C3H3BrN2O3 [P2_1/m], (100) plane strained biaxially by +1%, remaining dimensions unchanged by rVV10 -> energy relative to the unstrained cell 0.302 meV/atom, mean in-plane stress, positive in tension 0.393 GPa
In3AlSb4 [Pc] by PBEsol -> energy of formation -0.07 eV/atom
PdCu8 [I4/mmm], +2.4% axial strain along [001] at fixed cross-section by PBEsol (remark: doubtful: the k-mesh, or the interpolation on it, may be too coarse) -> density of states within about 0.2 eV of the Fermi level 0.292 states/eV per atom
AlTeS [P2_1/c], keeping the InTeS lattice by PBEsol+D3(BJ) -> density of states within about 0.4 eV of the Fermi level 0.212 states/eV per atom
bct Sn [I4/mmm] by TPSS -> volume 26.9 Å³/atom; vs experiment: volume 29.51 Å³/atom (diffraction)
C4H6N4O3S2 [P-1], at a pressure of 2 GPa by rVV10 (remark: doubtful: the cell isn't fully relaxed) -> volume 9.6 Å³/atom; vs experiment: C4H6N4O3S2 (P-1) at ambient pressure: volume 10.81 Å³/atom (100 K, diffraction)
HfZrTaS6, 2D form by PBEsol (remark: doubtful) -> work function 5.32 eV
B3 MgTe, at a pressure of 4.5 GPa by HSE06 -> calculated smallest direct gap 3.748 eV, hole mass (harmonic mean over directions) 0.420 m_e; vs experiment: MgTe (F-43m) at ambient pressure: band gap 3.5 eV (quoted in the Experimental column of Table 1)
InSc3N4 [R3m], +3.6% biaxial strain in the (0001) plane by PBEsol -> calculated band gap 1.77 eV
Cs2SiS3 [C2/m] by r2SCAN -> calculated band gap 3.42 eV
CuMnGaS3 [P1], ↑↑↓↓ by HSE06 -> net moment 0.00 μB/atom
FeWS2Se2 [C2/m] by LDA -> calculated band gap 0.00 eV